## InTe in P63/mmc, sheet, 2 layers
HSE06 hybrid DFT results
electron affinity (EA): 3.82 eV

## zinc-blende CdO
MACE-MPA-0 (machine-learned potential) results
G_VRH: 17.80 GPa
E_Hill: 50.08 GPa
elastic stiffness coefficient c11: 100.0 GPa
elastic stiffness coefficient c12: 83.83 GPa
elastic stiffness coefficient c44: 29.96 GPa
Poisson's ratio (Voigt–Reuss–Hill average): 0.406

## PrScAgZn in P4mm
DFT (PBEsol) results
magnetic moment: 0.63 μB per atom

## (100)-oriented IrO₂ surface in P4₂/mnm, No. 136, t_film = 11.4 Å
DFT (PBEsol) results
remark: doubtful: it includes the strain energy of another functional's geometry
γ_surf: 2.26 J/m^2

## ordered Cd₀.₈Zn₀.₂Te in Cm, No. 8, neutral vacant Te site (site 2 of 5), relative to the pure elements, supercell of 30 atoms
TPSS results
remark: doubtful: it includes the strain energy of another functional's geometry
defect formation enthalpy ΔH_f: 2.31 eV

## ordered GaTe₀.₅Se₀.₅ in P3m1, No. 156
PBE0 results
calculated largest gap near E_F: 1.702 eV
calculated occupied-unoccupied gap: 1.702 eV
experiment: GaTe0.5Se0.5 (alloy, monoclinic, C2/m): band gap = 1.8 eV (nanostructure, photoluminescence)

## (110)-oriented ThSiO₄ surface in I4₁/amd, No. 141, t_film = 12.6 Å
HSE06 hybrid DFT results
electron affinity (EA): 2.22 eV

## C16 Zr₂Ni in I4/mcm, No. 140
DFT-LDA results
DOS near E_F (about ±0.2 eV): 1.089 states/eV per atom